We ran GGA-PBE on MoRu2Al (Fm-3m) (at 9 GPa) and found that its lowest optical phonon at the zone centre (negative if imaginary) is 160.8 cm⁻¹. We ran r²SCAN on strontium subnitride (R3̄m, no. 166) (remark: without LO-TO splitting) and found that its top optical phonon is 369 cm⁻¹. When kyanite (Al2SiO5) (P-1) (+3% uniaxial strain along [001]) is calculated with rigid-ion Morse (force field), the volume is 9 Å³ per atom. As measured, unstrained Al2SiO5 (P-1) has a volume of 9.17 Å³/atom (diffraction). When ZnMgO₂ (P3m1, no. 156) (+3% [0001] uniaxial strain) is calculated with GGA-PBEsol, the lattice constant a is 3.238 Å, the lattice constant c is 5.284 Å, the density is 4.212 g/cm³, the mean distance to the nearest neighbour is 1.978 Å, the shortest distance from Mg to its first shell of neighbours is 1.968 Å and the longest distance from Mg to its first shell of neighbours is 2.000 Å. When Fe3AlO6 (R3) is calculated with SevenNet-l3i5 (machine-learned potential), the volume is 10 Å³ per atom. When cubic barium fluoride (Fm3̄m, no. 225) is calculated with WC, the shear modulus (Hill average) is 26.13 GPa, the Young's modulus (Hill average) is 68.60 GPa, the elastic constant C11 is 95.24 GPa, the elastic constant C12 is 43.92 GPa and the elastic constant C44 is 26.45 GPa. Measurements on it find a shear modulus of 25.1 GPa (fluorite), a Young's modulus of 65 GPa, a C11 of 90 GPa (300 K), a C12 of 41.8 GPa (single crystal, 298 K) and a C44 of 26.44 GPa (cubic, single crystal, 195 K). We ran GGA-PBEsol on Zr₃CaBa₂O₉ (Cmmm, no. 65) (in the unit cell of Ba₂CaTi₃O₉) and found that its mean distance to the nearest neighbour is 2.102 Å and its mean distance from the Zr site to its 6 nearest neighbours is 1.967 Å. We ran optB88-vdW on GeSiN₂O (Cc, no. 9) (+1.5% equibiaxial strain in (001)) and found that its computed band gap is 3.6 eV. We ran GGA-PBE on SnSi₅C₆ (P3m1, no. 156) and found that its bulk modulus is 192 GPa. When rhombohedral silver bismuth selenide (+1.6% equibiaxial strain in (101̄0)) is calculated with GGA-PBE, the volume is 26 Å³ per atom. In the lab, unstrained AgBiSe2 (R-3m) shows a volume of 24.77 Å³/atom (diffraction). When Ni₂Co₂FeAl₃ (I4mm, no. 107) (+0.8% [100] uniaxial strain) is calculated with GGA-PBEsol, the computed band gap is 0.0 eV. We ran rVV10 on GaB₂N₂Sb (Cm, no. 8) and found that its mean distance from the Ga site to its 2 nearest neighbours is 2.315 Å. We ran PET-OMAD-S (machine-learned potential) on In₄PAs₃ (P4̄3m, no. 215) (+1.6% [111] uniaxial strain) (remark: without LO-TO splitting) and found that its top optical phonon is 293 cm⁻¹. We ran GGA-PBE on Ni₂Zr₅Dy₄As₄ (P4/mbm, no. 127) and found that its energy of formation is -0.8 eV per atom. We ran GGA-PBEsol on 4H-silicon carbide (+1.6% equibiaxial strain in (112̄0)) and found that its mean electron mass is 0.35 electron masses. Measurements on unstrained SiC (4H, P63mc) find an electron mass of 0.36 m_e (conductivity). We ran GGA-PBE on Ti3HfCN3 (R3m) (+2% biaxial strain in the (0001) plane) and found that its strain normal to the (0001) plane is -1.200 %. We ran GFN1-xTB (tight binding) on GeSi₇ (Amm2, no. 38) (+0.5% equibiaxial strain in (100)) (remark: doubtful: the gap is so narrow that the bands may be inverted) and found that its mean electron mass is 0.29 electron masses. When MoW₂O₉ (Cmmm, no. 65) (+1% equibiaxial strain in (001)) is calculated with GGA-PBEsol, the lattice constant a is 7.481 Å, the lattice constant b is 12.93 Å, the lattice constant c is 3.798 Å, the density is 5.494 g/cm³, the mean distance to the nearest neighbour is 1.907 Å and the shortest distance from O to its first shell of neighbours is 1.899 Å. We ran PET-OMat-S (machine-learned potential) on CdPbSeTe (R3m, no. 160) (P = 2 GPa) and found that its lowest optical phonon at the zone centre (negative if imaginary) is 60.03 cm⁻¹. When YGaN₂ (P3m1, no. 156) is calculated with GGA-PBEsol, the volume is 15 Å³ per atom. We ran PBE+U on Sn₂Ni₂O₇ (Fd3̄m, no. 227) and found that its energy of formation is -1.4 eV per atom. When Zn₂AuNi₂Ti (P4mm, no. 99) (-1.6% equibiaxial strain in (100)) is calculated with PET-OMAD-S (machine-learned potential), the energy relative to the unstrained cell is -0.303 meV/atom and the mean in-plane stress, positive in tension is 0.240 GPa. We ran GGA-PBEsol on HfPbO₂S (Pmm2, no. 25) and found that its longest distance from O to its first shell of neighbours is 2.044 Å. When MoSSe (P63mc) is calculated with GGA-PBE, the computed smallest direct gap is 1.601 eV.